Computed values

Within GFN1-xTB (tight binding), α-Si3N4 (space group P31c) (+2.4% biaxial strain in the (0001) plane) is found to have a computed smallest direct gap of 4.398 eV. In the lab, unstrained Si3N4 (P31c) shows an optical gap of 5.6 eV (powder, diffuse reflectance edge).
Within GGA-PBE, rock-salt indium mononitride (space group Fm-3m, cubic) is found to have a volume of 13 Å³ per atom. In the lab, InN (P63mc) shows a volume of 15.39 Å³/atom (diffraction).
Al4Te2SeS (space group P3m1) (-1.5% biaxial strain in the (0001) plane) was studied in r²SCAN+D4, where its volume equals 27 Å³ per atom.
MoTi<sub>3</sub>Si<sub>3</sub>Ge (space group Pmm2, orthorhombic) (-2.4% biaxial strain in the (001) plane) was studied in LDA, where its density of states within about 0.2 eV of the Fermi level equals 0.625 states/eV per atom.
Within rSCAN, Ti2HgN2 (space group P4mm) (remark: doubtful: it includes the strain energy of another functional's geometry) is found to have a formation energy of -1.0 eV per atom.
germanium (Ge) (at 1.5 GPa) was studied in LDA (remark: doubtful), where its density equals 5.550 g/cm³. Experiment gives Ge (diamond, Fd-3m) at ambient pressure a density of 5.32 g/cm³ (298 K).
NbTaY<sub>2</sub>O<sub>8</sub> (space group P-4m2, tetragonal) (-1.5% biaxial strain in the (100) plane, other dimensions held) was studied in GGA-PBEsol, where its computed band gap equals 2.0 eV.
KAgO2 (space group Cmcm) was studied in GGA-PBEsol, where its density equals 3.963 g/cm³, its mean distance to the nearest neighbour equals 2.155 Å, its lattice constant a equals 4.245 Å, its lattice constant b equals 11.99 Å, its lattice constant c equals 5.893 Å and its mean distance from the Ag site to its 4 nearest neighbours equals 1.992 Å.